Task: estimate the r²SCAN result for GeSi3 (space group P2/m).
Answer: density 3.147 g/cm^3, mean distance to the closest neighbouring atom 2.364 Å, unit-cell edge length a 5.491 Å, b-axis length 3.884 Å, cell length c 7.764 Å and conventional-cell β 90.02 degrees

Task: estimate the GGA-PBE result for In$_{2}$GaAsSb$_{2}$ (space group #156) ([1$\bar{1}$00] axis strained uniaxially by +1%).
Answer: lowest zone-center optical phonon frequency (negative if imaginary) 33.66 cm^-1

Q: What does GGA-PBEsol give for PtPdSe$_{4}$ (space group #14) ((010)-plane biaxial strain: -2%)?
A: The energy difference ΔE with respect to the unstrained lattice is 6.313 meV per atom and the direction-averaged in-plane stress σ$_{ip}$ (positive for tension) is -2.345 GPa.

Task: estimate the GGA-PBEsol result for Ta$_{6}$CN$_{2}$ (space group #12) (+2.4% biaxial strain in (001), no Poisson relaxation).
Answer: N(E) within ~0.2 eV of E$_{F}$ 0.402 states/eV per atom, energy difference ΔE with respect to the unstrained lattice 27.19 meV per atom and direction-averaged in-plane stress σ$_{ip}$ (positive for tension) 13.56 GPa

Q: What does GGA-PBEsol give for Ga$_{3}$N$_{2}$P (space group #156) ((0001)-plane biaxial strain: -3%)?
A: The N(E) within ~0.4 eV of E$_{F}$ is 0.099 states/eV per atom, the energy difference ΔE with respect to the unstrained lattice is 23.11 meV per atom and the direction-averaged in-plane stress σ$_{ip}$ (positive for tension) is -8.621 GPa.

Q: What does PET-OMat-S (machine-learned potential) give for NbV$_{4}$MoC$_{6}$ (space group #187)?
A: The elastic modulus C$_{44}$ is 109.0 GPa.

Task: estimate the PW91 result for TiSi$_{2}$O$_{6}$ (space group #21) (at 2 GPa).
Answer: computed band-gap energy 4.30 eV

Q: What does GGA-PBEsol give for Gd$_{2}$Au$_{2}$GaBi (space group #187)?
A: The density is 11.98 g/cm^3, the mean distance to the closest neighbouring atom is 2.851 Å, the unit-cell edge length a is 4.663 Å, the cell length c is 7.265 Å and the mean Gd-site bond distance (CN = 13) is 3.257 Å.

Task: estimate the GGA-PBE result for In2Ga4ScAlSe12 (space group P1) (+0.75% biaxial strain in the (010) plane).
Answer: computed band-gap energy 0.66 eV

When ZrSiO4 (I41/amd) at ambient pressure is measured, the volume is 10.97 Å³/atom (diffraction).
Task: estimate the PET-OMat-S (machine-learned potential) result for ZrSiO$_{4}$ (space group #166) (at 6 GPa).
Answer: volume per atom 21.5 Å³ per atom

Q: What does DFT-LDA give for a freestanding sheet of BiSb$_{3}$S$_{6}$ (-0.8% in-plane biaxial strain)?
A: The energy difference ΔE with respect to the unstrained lattice is 1.270 meV per atom and the avg. in-plane σ$_{2D}$ (tension > 0) is -0.774 N/m.

Q: What does MACE-MPA-0 (machine-learned potential) give for LaScTa2O8 (space group Cm)?
A: The lowest zone-center optical phonon frequency (negative if imaginary) is 64.31 cm^-1.

Q: What does GGA-PBE give for Ga$_{4}$AsN$_{3}$ (space group #215)?
A: The volume per atom is 14.4 Å³ per atom.

Q: What does SevenNet-l3i5 (machine-learned potential) give for Pb2TiSnO6 (space group Pmm2) (remark: without LO-TO splitting)?
A: The highest phonon wavenumber at q = 0 (without LO–TO splitting) is 669 cm^-1.

Q: What does r²SCAN give for Ba2HfRuO6 (space group Fm-3m) (+1.5% uniaxial strain along [001], other dimensions held)?
A: The N(E) within ~0.2 eV of E$_{F}$ is 0.293 states/eV per atom, the electron spin polarization in an energy window around E$_{F}$ is -100 %, the max. atomic spin moment m$_{s}$ is 1.432 μB, the energy difference ΔE with respect to the unstrained lattice is 2.882 meV per atom and the axial stress under uniaxial loading (tensile positive) is 4.707 GPa.

Q: What does PET-MAD-S 1.6 (machine-learned potential) give for CoAgZn$_{2}$ (space group #123) ((001)-plane biaxial strain: -0.5%)?
A: The energy difference ΔE with respect to the unstrained lattice is 0.127 meV per atom and the direction-averaged in-plane stress σ$_{ip}$ (positive for tension) is -0.310 GPa.

Q: What does GGA-PBE give for ordered In$_{0.2}$Al$_{0.8}$P$_{0.5}$Sb$_{0.5}$ (space group #8)?
A: The computed minimum direct energy gap is 0.535 eV.

Q: What does HSE06@PBE give for Sr$_{2}$GaTaO$_{6}$ (space group #87) (+1% biaxial strain in (001), no Poisson relaxation)?
A: The computed band-gap energy is 5.86 eV.

Q: What does r²SCAN give for RuTi (space group #221) (keeping the RuAl lattice)?
A: The N(E) within ~0.2 eV of E$_{F}$ is 0.226 states/eV per atom, the ⟨v$_{F}$⟩ is 8.200 10⁵ m/s, the isotropic shear modulus μ (Hill approximation) is 148.3 GPa, the E$_{VRH}$ is 386.2 GPa, the elastic modulus C$_{11}$ is 592.3 GPa and the elastic modulus C$_{12}$ is 192.8 GPa.

Q: What does r²SCAN give for MoTi3CN (space group Imm2) (uniaxial [010] strain of +1.5%)?
A: The volume per atom is 13.0 Å³ per atom.

Task: estimate the vdW-DF result for Mg$_{2}$AsCl (space group #160).
Answer: B$_{0}$ 30 GPa

Task: estimate the optB88-vdW result for ordered Ta$_{0.5}$Nb$_{0.5}$Si (space group #166).
Answer: N(E) within ~0.2 eV of E$_{F}$ 0.648 states/eV per atom and ⟨v$_{F}$⟩ 4.891 10⁵ m/s

Task: estimate the PET-OMat-S (machine-learned potential) result for CoNiAl (space group #8) ((001)-plane biaxial strain: +1%).
Answer: energy difference ΔE with respect to the unstrained lattice 1.713 meV per atom and direction-averaged in-plane stress σ$_{ip}$ (positive for tension) 2.301 GPa

Task: estimate the GFN1-xTB (tight binding) result for In5P3As2 (space group R3m).
Answer: volume per atom 27.1 Å³ per atom